DFT results

Q: What does r2SCAN meta-GGA give for Mg2MnCr3S8 in R-3m (at 300 K)?
A: The third-order force as a percentage of the second-order force for classical thermal displacements is 17, the percentage contribution of four-phonon processes to the scattering of heat-carrying phonons is 5 and the percentage contribution of tunneling to thermal conductivity is 3.

Q: What does r2SCAN with spin–orbit coupling give for holes in SnGeS2 in Pmc21 (remark: The undoped crystal's own electrons and holes change the coefficient by 10 μV/K or more up to 10¹⁸ per cm³ at 900 K, and the second set's often at heavier doping and lower temperature too. Those values hang on the gap, and on giving electrons and holes the same relaxation time. r2SCAN usually makes a gap too narrow. HSE06 gives these bands a gap of 1.28 eV)?
A: The highest power factor normalised by the relaxation time at 300 K with a Seebeck coefficient of magnitude no less than 100 microvolts per K is 5.5 ×10¹⁰ W/(m K² s).

Q: What does r2SCAN meta-GGA give for SrCu2Si2 in I4/mmm?
A: The Tc (μ* = 0.10) is 0.00 K and the Tc (μ* = 0.16) is 0.00 K.

Q: What does HSE06 with spin–orbit coupling give for mobile electrons in spinel Y2MgS4?
A: The peak thermoelectric power factor per relaxation time at 300 K is 2.6 ×10¹⁰ W/(m K² s), the peak thermoelectric power factor per relaxation time at 600 K is 9.2 ×10¹⁰ W/(m K² s) and the peak thermoelectric power factor per relaxation time at 900 K is 22 ×10¹⁰ W/(m K² s).

Q: What does r2SCAN meta-GGA give for AlMo4S8 in No. 160?
A: The cell volume per atom is 18.0 Å³/atom.
Experiment gives it a volume of 17.63 Å³/atom (diffraction).

Q: What does r2SCAN meta-GGA give for Ba2La2O5 in No. 62 (T/K = 300)?
A: The heat-carrier mean free path (median) is 6.9 nm, the median group velocity vg of the heat carriers is 1.7 km/s and the τ_median of heat-conducting phonons is 4.4 ps.

Q: What does r2SCAN meta-GGA give for ordered Mg0.25Cd0.75Te in No. 121?
A: The Mg rms vibrational amplitude per axis at 0 K is 6.3 pm, the Mg rms vibrational amplitude per axis at 300 K is 14.1 pm, the Cd rms vibrational amplitude per axis at 0 K is 4.9 pm, the Cd rms vibrational amplitude per axis at 300 K is 15.2 pm, the Te rms vibrational amplitude per axis at 0 K is 4.3 pm and the Te rms vibrational amplitude per axis at 300 K is 13.0 pm.

Task: estimate the r2SCAN meta-GGA result for double perovskite Eu2HoTaO6.
Answer: enthalpy of formation -3.46 eV atom⁻¹

Q: What does r2SCAN meta-GGA give for Mg2GaVO6 in No. 146?
A: The average vibrational frequency of the magnesium atoms is 335 1/cm, the average vibrational frequency of the gallium atoms is 209 1/cm, the average vibrational frequency of the vanadium atoms is 358 1/cm and the average vibrational frequency of the oxygen atoms is 460 1/cm.

Q: What does r2SCAN+U give for cubic RbNiF3?
A: The nearest-neighbour bond length d(Ni–F) is 2.04 Å and the nearest-neighbour bond length d(Rb–F) is 2.88 Å.

Q: What does r2SCAN meta-GGA give for Sn(SeO3)2 in Pa-3?
A: The convex hull distance ΔE_hull is 0.0 meV/atom, the atomisation energy per atom is 3.96 eV atom⁻¹, the ρ is 4.45 g/cm^3 and the formation energy with SOC is -1.134 eV atom⁻¹.
Measurements on it find a density of 4.534 g/cm³ (α, cubic, single crystal, calculated from X-ray cell).

Task: estimate the HSE06 with spin–orbit coupling result for AgInTe2 in No. 115.
Answer: intrinsic electron or hole concentration at 300 K 2.4e+14 per cm³, intrinsic electron or hole concentration at 600 K 7.5e+16 per cm³ and intrinsic electron or hole concentration at 900 K 7.7e+17 per cm³

Q: What does r2SCAN meta-GGA give for MgTa2O6 in P42/mnm?
A: The highest phonon frequency ω_max is 891 1/cm, the average phonon frequency ⟨ω⟩ is 380 1/cm, the Debye temp. (from avg. phonon frequency) is 729 K, the largest phonon band gap is 34 1/cm, the vibrational energy at 0 K is 70.7 meV/atom and the specific heat at constant volume at 298 K is 0.346 J g⁻¹ K⁻¹.

Task: estimate the r2SCAN meta-GGA result for fluorite-type NbH2 in No. 225.
Answer: Raman shift Δν̃ of the most intense peak 1294 1/cm

Q: What does HSE06 hybrid DFT give for holes in HoP5 in P21/m?
A: The peak thermoelectric power factor per relaxation time at 300 K is 5.1 ×10¹⁰ W/(m K² s), the peak thermoelectric power factor per relaxation time at 600 K is 16 ×10¹⁰ W/(m K² s) and the peak thermoelectric power factor per relaxation time at 900 K is 27 ×10¹⁰ W/(m K² s).

Task: estimate the r2SCAN+rVV10 result for K2P2S6 in No. 71 (remark: has imaginary modes).
Answer: wavenumber of the most imaginary phonon mode -15 1/cm, highest phonon frequency ω_max 698 1/cm and frequency of the highest longitudinal optical (LO) mode at the Γ point 698 1/cm